First-principles data

Within PBEsol, NbTa$_{4}$HfC$_{6}$ in P3m1 is found to have a ρ(300 K) of 22 μΩ cm. Within PBEsol, Ca2NI in P63/mmc (+2% biaxial strain in the (10-10) plane) is found to have a lowest zone-center optical phonon frequency (negative if imaginary) of 47.47 cm-1, an average ε$_{∞}$ of 5.774 and a direction-averaged n(0) of 2.403. Within HSE06+D3(BJ), Ga$_{2}$Se$_{2}$S in Cm is found to have a theoretical bandgap of 1.9 eV. Nb3Sb in Pm-3n (+2.4% biaxial strain in the (110) plane, other dimensions held) was studied in PET-MAD-S 1.6 (machine-learned potential), where its strain energy equals 22.96 meV atom⁻¹ and its average in-plane normal stress (+ tensile, − compressive) equals 7.930 GPa. Within HSE06, CuTiBa$_{2}$N in P4/mmm (remark: doubtful: it includes the strain energy of another functional's geometry) is found to have a formation energy per atom of -0.3 eV atom⁻¹. In$_{2}$Au$_{3}$AgY$_{6}$ in I4mm was studied in PBEsol, where its formation energy per atom equals -0.7 eV atom⁻¹. ZnMgSe$_{2}$ in Cm was studied in HSE06, where its theoretical bandgap equals 2.9 eV. KClF$_{6}$ in R$\bar{3}$ was studied in r2SCAN (remark: doubtful: two programs disagree under PBEsol), where its lowest zone-center optical phonon frequency (negative if imaginary) equals 65.52 cm-1. GaInAg$_{2}$Te$_{4}$ in I$\bar{4}$ (at 8 GPa) was studied in evGW@r2SCAN, where its theoretical bandgap equals 1.6 eV. When AgGa0.5In0.5Te2 (alloy, I-42d) is measured, the band gap is 1.14 eV (film, optical absorption). K$_{2}$IBr$_{3}$ in C2/m was studied in PBEsol, where its D$_{calc}$ equals 3.004 g/cm^3, its nearest-neighbor distance averaged over all atoms equals 2.980 Å, its a equals 8.655 Å, its b lattice parameter equals 4.864 Å, its lattice constant c equals 12.44 Å and its β (conventional cell) equals 110.1 degrees. As2SiO5 in Cmc21 was studied in PBEsol, where its m$_{h}$* (harmonic average over directions) equals 4.195 mₑ. indium tantalate in Cmmm was studied in HSE06, where its volume equals 12 A^3/atom. When InTaO4 (P2/c) is measured, the volume is 11.98 Å³/atom (diffraction). Within PET-OMAD-S (machine-learned potential), Sn$_{7}$Si in R3m (+0.75% biaxial strain in the (11-20) plane) is found to have a volume of 33 A^3/atom. Within r2SCAN, AgY$_{2}$Cd in P4/mmm is found to have a formation energy per atom of -0.4 eV atom⁻¹. ZrHf$_{5}$C in Cm was studied in r2SCAN, where its average distance from Hf to the nearest atom equals 2.256 Å and its average distance from Zr to the nearest atom equals 2.290 Å. Within PBEsol, GaInZn$_{4}$O$_{7}$ in P6$_{3}$/mmc (-1.2% biaxial strain in the (0001) plane) (remark: without LO-TO splitting) is found to have a highest phonon wavenumber at q = 0 (without LO–TO splitting) of 623 cm-1. Zn$_{4}$Ra$_{2}$AsP$_{3}$ in Amm2 was studied in r2SCAN, where its volume equals 23 A^3/atom. Within LDA, Y2InSbTe6 in Cm (remark: doubtful: the gap is so narrow that the bands may be crossed or inverted) is found to have a theoretical bandgap of 0.1 eV. Within WC, IrRhSrGe$_{2}$ in I$\bar{4}$m2 is found to have a theoretical bandgap of 0.0 eV. Within PET-OMat-S (machine-learned potential), D019 Co$_{3}$Mo is found to have a volume of 11 A^3/atom. In experiments on it, the volume is 11.69 Å³/atom (diffraction). θ-tantalum nitride was studied in HSE06, where its lowest zone-center optical phonon frequency (negative if imaginary) equals 545.0 cm-1. L12 AgPt$_{3}$ in Pm$\bar{3}$m (+1.6% uniaxial strain along [001], other dimensions held) was studied in rVV10, where its lowest zone-center optical phonon frequency (negative if imaginary) equals 107.5 cm-1. Within r2SCAN+rVV10, Zn$_{3}$Hg$_{2}$Be$_{2}$Te$_{7}$ in R3m is found to have a formation energy per atom of -0.4 eV atom⁻¹. Within r2SCAN, Ag2HgSiSTe3 in Cm is found to have an electron band mass of 0.14 mₑ. Within PBEsol, Zn$_{2}$AuTi in Fm$\bar{3}$m is found to have a formation energy per atom of -0.2 eV atom⁻¹. Within HSE06, Ag$_{2}$Ni$_{2}$CaSrSi$_{4}$ in C222 is found to have a formation energy per atom of -0.3 eV atom⁻¹. AgGeP in R3m (on the lattice of AgSiP) was studied in r2SCANh, where its theoretical bandgap equals 1.1 eV. GePb9 in R3m was studied in HISS, where its theoretical bandgap equals 0.0 eV. Within r2SCAN, AlCoSi in P2$_{1}$/m is found to have a volume of 13 A^3/atom. Within N12, CaRbH$_{2}$F in P4/mmm (+0.8% uniaxial strain along [100]) is found to have a strain energy of 0.061 meV atom⁻¹ and a uniaxial stress σ (positive in tension) of 0.400 GPa. Zr3RuAl3Sn2 in P-62m was studied in r2SCAN+rVV10 (remark: doubtful: it includes the strain energy of another functional's geometry), where its formation energy per atom equals -0.6 eV atom⁻¹. ZnPt$_{2}$Mo in P4/mmm was studied in vdW-DF-cx, where its formation energy per atom equals -0.5 eV atom⁻¹.